First-principles data

[r2SCAN meta-GGA] hexagonal Ba3H5 (P63/mcm, hexagonal), no spin: heat of formation = -0.56 eV per atom
[r2SCAN meta-GGA] Y2Mg4C3Se (P2/c): heat of formation = -0.48 eV per atom
[r²SCAN+DMFT at 600 K with J = 1 eV and a fixed double counting] MnCoB2 (Pmc21), j: 1.0, double counting: fixed, bands: r2scan, kelvin: 600: DMFT magnetic-ion character of the band-edge states (lesser of the two edge values, 0 if there is no gap or a broad band defines it) = 0.00 %
[r²SCAN+rVV10] monoclinic CaHg2O3 (C2/c, monoclinic): net magnetization = 0.00 μ_B/atom
[r2SCAN meta-GGA] tetragonal ordered Ga0.5Al0.5P (P-4m2, tetragonal): G-modulus = 54 GPa, Young's modulus E = 136 GPa
[HSE06+D3] Sc2Ti3Sb2S12 (C2/m): V/N = 21.5 Å³/atom
[r2SCAN meta-GGA] tetragonal FeGa2Ge (P42nm, tetragonal): heat of formation = 0.03 eV per atom
[r2SCAN meta-GGA] BaSn2AsN (Pna21): net magnetization = 0.00 μ_B/atom
[HSE06 hybrid DFT] orthorhombic Sb(SO4)F3 (P212121, orthorhombic): calculated energy band gap = 5.03 eV
[PBEsol+DMFT at 600 K, paramagnetic] CrTa11N12 (P-62m): mass renormalisation factor within DMFT = 1.77, Sommerfeld constant per formula unit calculated within DMFT = 51.6 mJ/(mol K²), DMFT instantaneous local magnetic moment = 2.44 Bohr magnetons, local magnetic moment at long times in dynamical mean-field theory = 1.56 Bohr magnetons, paramagnetic DMFT band gap = 0.0 eV
[r2SCAN meta-GGA] hexagonal LaAlO3 (P63/mmc, hexagonal): V/N = 13.6 Å³/atom; vs observed: LaAlO3 (Pm-3m): volume = 11.08 Å³/atom (diffraction)
[r2SCAN meta-GGA] PaN2 (Fm-3m): mass per unit volume = 10.77 g/cm3, ΔE vs. competing phases = 296 meV/atom, cohesive energy = 6.74 eV per atom, total density of states (TDOS) at EF = 0.63 per eV per atom
[r²SCAN+rVV10] CmPS3 (P21/c): mass per unit volume = 5.95 g/cm3, ΔE vs. competing phases = 47 meV/atom, cohesive energy = 4.65 eV per atom
[r2SCAN meta-GGA] orthorhombic CoS2 (Pnnm, orthorhombic): V/N = 14.4 Å³/atom; vs observed: CoS2 (Pa-3): volume = 14.16 Å³/atom (295 K, diffraction)
[r²SCAN+U] rhombohedral LiCuMg3Ni3O8 (R-3m, rhombohedral): V/N = 9.1 Å³/atom
[r2SCAN meta-GGA] FeS (Fmmm): calculated Eg (direct) = 0.83 eV; vs observed: FeS (P-62c): band gap = 0.1 eV (p-type)